Computed values

When C<sub>14</sub>H<sub>8</sub>Se<sub>2</sub> (Pbca) (pressure: 4 GPa) is calculated with rVV10, the theoretical band gap is 1.99 eV.

When Y6CdIn5 (Cmmm) is calculated with MACE-MPA-0 (machine-learned potential), the shear modulus (Hill average) is 21.62 GPa, the Young's modulus (Hill average) is 57.83 GPa, the Poisson's ratio (Hill average) is 0.337, the longitudinal speed of sound in a polycrystal is 3.744 km/s, the transverse speed of sound in a polycrystal is 1.855 km/s and the elastic Debye temperature is 207.0 K.

We ran N12 on NaZn2AlSe4 (Aem2) and found that its volume is 24.3 Å³/atom.

We ran HSEsol on AlMo5 (Cmmm) (+1.5% biaxial strain in the (010) plane, other dimensions held) and found that its density of states within about 0.2 eV of the Fermi level is 0.660 states/eV per atom, its energy relative to the unstrained cell is 11.95 meV/atom and its mean in-plane stress, positive in tension is 8.071 GPa.

We ran LDA on pyrite-type ZnO<sub>2</sub> and found that its theoretical smallest direct gap is 2.346 eV.

We ran LDA on Cu1 Ga2 In2 O8 Zn1 (Pm) (uniaxial strain ∥ [010]: +2%) and found that its magnetic moment is 0.07 μB/atom.

When La2Hf2O5Se2 (I4/mmm) is calculated with SevenNet-0 (machine-learned potential), the formation energy is -3.11 eV/atom.

We ran HSE06+D3 on β-O (R-3m) and found that its mean distance to the nearest neighbour is 1.210 Å, its shortest distance from O to its first shell of neighbours is 1.210 Å and its longest distance from O to its first shell of neighbours is 1.210 Å.

We ran r2SCAN+D3(BJ) on In5 S4 Sb1 Te5 (P3m1) and found that its volume is 27.3 Å³/atom.

We ran r2SCAN+D3(BJ) on C<sub>6</sub>H<sub>4</sub>BrNO (P2<sub>1</sub>/c) (pressure: 4 GPa) and found that its electron effective mass is 2.78 m_e.

When Al8 Ni1 Pd7 (Cm) is calculated with r²SCAN, the density is 7.068 g/cm³, the mean distance to the nearest neighbour is 2.500 Å, the lattice constant a is 12.05 Å, the lattice constant b is 6.048 Å, the lattice constant c is 8.902 Å and the β of the conventional cell is 132.4 °.

We ran r²SCAN on In1 Sb1 Se2 (R-3m) and found that its bulk modulus is 40 GPa.

When K1 Nd1 O2 (R-3m) is calculated with HSE06, the largest spin moment on one atom is 2.882 μB.

We ran MACE-MPA-0 (machine-learned potential) on Co2 Sc3 Zr2 (C2/m) (pressure: 4 GPa) and found that its volume is 18.7 Å³/atom.

When Pd1 Ta1 Te4 (Cm) (using the VPdTe<sub>4</sub> cell parameters) is calculated with r2SCAN+rVV10, the mean distance to the nearest neighbour is 2.696 Å and the mean distance from the Ta site to its 6 nearest neighbours is 2.784 Å.

When CCl3F3Si (C2/m) is calculated with HSE06+D3, the volume is 22.0 Å³/atom. Experimentally, CCl3F3Si (C2/m) has a volume of 21.24 Å³/atom (diffraction).

When TaRuCoGa (F-43m) (+1% biaxial strain in the (111) plane) is calculated with PBEsol+SOC, the density of states within about 0.2 eV of the Fermi level is 0.539 states/eV per atom, the largest spin moment on one atom is 0.793 μB and the largest orbital moment on one atom, in size is 0.039 μB.

When Mo1 N3 Ti2 (Immm) is calculated with PET-OMat-S (machine-learned potential), the lowest optical phonon at the zone centre (negative if imaginary) is -170.5 cm⁻¹.

When Cd1 Mg1 S2 Se2 Zn2 (Cm) is calculated with r²SCAN, the hole mass (harmonic mean over directions) is 0.537 m_e, the shear modulus (Hill average) is 22.49 GPa, the Young's modulus (Hill average) is 60.09 GPa, the Poisson's ratio (Hill average) is 0.336 and the longitudinal speed of sound in a polycrystal is 4.574 km/s.

We ran HISS on Ca3ZnO (Pm-3m) (+2% biaxial strain in the (110) plane) and found that its theoretical band gap is 0.00 eV.

When C<sub>6</sub>H<sub>3</sub>Cl<sub>2</sub>NO<sub>2</sub> (P2<sub>1</sub>/m) is calculated with HSE06+D3(BJ), the theoretical band gap is 3.38 eV.

When Pd1 Pt1 Si2 (P2<sub>1</sub>/m) is calculated with PBEsol (remark: without LO-TO splitting), the highest zone-center phonon is 394 cm-1.

We ran HSE06 on Al5P2AsSb2 (R3m) (R3m order with 29% unlike pairs) and found that its lattice constant a is 4.090 Å, its lattice constant c is 50.30 Å, its density is 3.522 g/cm³ and its mean distance to the nearest neighbour is 2.461 Å.

We ran rVV10 on Co2 Ga2 Se5 (P-3m1) (pressure: 4.5 GPa) and found that its theoretical band gap is 0.00 eV.

When CoRh (Pnma) is calculated with PBEsol+DMFT, the largest lasting moment of a d shell in the paramagnet is 0.861 μB, the largest instantaneous moment of a d shell is 1.697 μB and the mass enhancement of the quasiparticles is 1.980.

We ran MACE-MPA-0 (machine-learned potential) on Ba4 Ga3 Si1 (Pmm2) and found that its bulk modulus is 22 GPa.

We ran r²SCAN on Ga (R-3m) (-2.25% biaxial strain in the (0001) plane, other dimensions held) and found that its density of states within about 0.4 eV of the Fermi level is 0.192 states/eV per atom and its mean in-plane stress, positive in tension is -3.277 GPa.

We ran SevenNet-l3i5 (machine-learned potential) on Al4 Co1 Fe1 Ir4 Ni2 Zr4 (I-42m) (biaxial ε<sub>∥</sub> = +3%, (001) plane) and found that its volume is 15.4 Å³/atom.

We ran PET-OMat-S (machine-learned potential) on PtCdIn (P4/nmm) (remark: without LO-TO splitting) and found that its highest zone-center phonon is 158 cm-1.

When W3S2Se4 (P3m1) is calculated with HSE06+D3, the volume is 20.0 Å³/atom.

We ran GW (G0W0 from HSE06) on Ca1 Ge1 Li2 Se4 (I-42m) and found that its theoretical band gap is 2.76 eV.

When In1 P1 S2 (R-3m) is calculated with r²SCAN, the formation energy is -0.03 eV/atom.